Computed values

HfTaIn4 (space group P4/mmm) (-2% (001) biaxial strain) was studied in DFT-r2SCAN (remark: without LO-TO splitting), where its highest Γ-point phonon frequency equals 169 1/cm.
Within PET-OMat-S (machine-learned potential), Mg2ScSn (space group P4/mmm) (remark: without LO-TO splitting) is found to have a highest Γ-point phonon frequency of 264 1/cm.
Within DFT-PBEsol, Sc2CoAl8 (space group P4/mmm) (remark: without LO-TO splitting) is found to have a highest Γ-point phonon frequency of 387 1/cm.
Within DFT-PBEsol, cadmium oxide (space group R3m) (uniaxial strain ∥ [0001]: +2%) (remark: without LO-TO splitting) is found to have a highest Γ-point phonon frequency of 452 1/cm. Experimentally, unstrained CdO (rocksalt, Fm-3m) has a highest zone-centre phonon of 262 cm⁻¹ (infrared measurements).
Within DFT-r2SCAN, Al3GaP2As2 (space group Amm2) (uniaxial strain ∥ [100]: +0.8%) (remark: without LO-TO splitting) is found to have a highest Γ-point phonon frequency of 422 1/cm.
Within DFT-PBEsol, MgPbPAs (space group I2_12_12_1) (remark: without LO-TO splitting) is found to have a highest Γ-point phonon frequency of 336 1/cm.
Within DFT-r2SCAN, HgSe (space group P3221) (-2.25% uniaxial strain along [1-100], other dimensions held) (remark: without LO-TO splitting) is found to have a highest Γ-point phonon frequency of 225 1/cm. As measured, unstrained HgSe (F-43m) has a highest zone-centre phonon of 132 cm⁻¹ (far-infrared reflectivity).
Within AM05, Pb2HfOS3 (space group Immm) (remark: without LO-TO splitting) is found to have a highest Γ-point phonon frequency of 512 1/cm.
Ta2Ni (space group Fmmm) was studied in DFT-PBEsol (remark: without LO-TO splitting), where its highest Γ-point phonon frequency equals 228 1/cm.
Within DFT-HSE06, La2TaNb3Ir4 (space group C222) (remark: without LO-TO splitting) is found to have a highest Γ-point phonon frequency of 279 1/cm.
Within DFT-HSE06, Zr2CoSi2 (space group C2/m) (remark: without LO-TO splitting) is found to have a highest Γ-point phonon frequency of 424 1/cm.
Mg6NbV2Pb3 (space group C2/m) (lattice fixed to that of Mg6Ti2NbPb3) was studied in DFT-r2SCAN (remark: without LO-TO splitting), where its highest Γ-point phonon frequency equals 288 1/cm.
Within r²SCAN+D3(BJ), NS2O (space group P-1) (at 2 GPa) (remark: without LO-TO splitting) is found to have a highest Γ-point phonon frequency of 1194 1/cm.
Within DFT-r2SCAN, Ga6AlP3Sb4 (space group R3m) (remark: without LO-TO splitting) is found to have a highest Γ-point phonon frequency of 359 1/cm.
NaBeP (space group P-6m2) was studied in DFT-PBEsol (remark: without LO-TO splitting), where its highest Γ-point phonon frequency equals 662 1/cm.
La2AlGa (space group Amm2) (lattice fixed to that of La2AlSi) was studied in DFT-PBEsol (remark: without LO-TO splitting), where its highest Γ-point phonon frequency equals 302 1/cm.
Within DFT (LDA), NiCu2 (space group P-3m1) (remark: without LO-TO splitting) is found to have a highest Γ-point phonon frequency of 274 1/cm.
IrCo7 (space group Fm-3m) (lattice fixed to that of IrRh7) was studied in PET-OMat-S (machine-learned potential) (remark: without LO-TO splitting), where its highest Γ-point phonon frequency equals 119 1/cm.
Al3Ni2 (space group Cmmm) was studied in DFT-HSE06 (remark: without LO-TO splitting), where its highest Γ-point phonon frequency equals 372 1/cm.
Within PBEsol+SOC, ZrCu2Sn (space group Fm-3m) (remark: without LO-TO splitting) is found to have a highest Γ-point phonon frequency of 176 1/cm.
B5N2P2As (space group I-4m2) (at 5 GPa) was studied in DFT-r2SCAN (remark: without LO-TO splitting), where its highest Γ-point phonon frequency equals 960 1/cm.
LaAu2ZnGe (space group I-4m2) was studied in DFT-PBEsol (remark: without LO-TO splitting), where its highest Γ-point phonon frequency equals 197 1/cm.
cinnabar (mercury sulfide) (+0.8% (11-20) biaxial strain) was studied in r²SCAN+D3(BJ) (remark: without LO-TO splitting), where its highest Γ-point phonon frequency equals 344 1/cm. Experiment gives unstrained HgS (P3121) a highest zone-centre phonon of 342 cm⁻¹ (Raman and infrared spectroscopy).
Within MACE-MPA-0 (machine-learned potential), Ti3Mo2 (space group R-3m) (+1% biaxial strain in the (0001) plane) (remark: without LO-TO splitting) is found to have a highest Γ-point phonon frequency of 220 1/cm.
Within PET-OMat-S (machine-learned potential), YCo2Zn (space group R3m) (remark: without LO-TO splitting) is found to have a highest Γ-point phonon frequency of 234 1/cm.
Within DFT-r2SCAN, Mg2ZnCdSe4 (space group Cm) (+3% (010) biaxial strain) (remark: without LO-TO splitting) is found to have a highest Γ-point phonon frequency of 285 1/cm.
Within DFT-PBEsol, ScAgO2 (space group P63/mmc) (at 12 GPa) (remark: without LO-TO splitting) is found to have a highest Γ-point phonon frequency of 737 1/cm.
ZrPd3Au2 (space group Cmmm) (+1% biaxial strain in the (001) plane) was studied in DFT-r2SCAN (remark: without LO-TO splitting), where its highest Γ-point phonon frequency equals 192 1/cm.
Lu3ScS8 (space group P1) was studied in DFT-r2SCAN (remark: without LO-TO splitting), where its highest Γ-point phonon frequency equals 526 1/cm.
cubic inverse perovskite Ca3GeO was studied in DFT-PBEsol (remark: without LO-TO splitting), where its highest Γ-point phonon frequency equals 343 1/cm.
Cs2KRbAu4Se4 (space group Imm2) (uniaxial strain ∥ [100]: -2%) was studied in DFT-PBEsol (remark: without LO-TO splitting), where its highest Γ-point phonon frequency equals 235 1/cm.
Within DFT-PBEsol, BaNi2Si2O7 (space group I4/mmm) (remark: not the ground state; without LO-TO splitting) is found to have a highest Γ-point phonon frequency of 782 1/cm.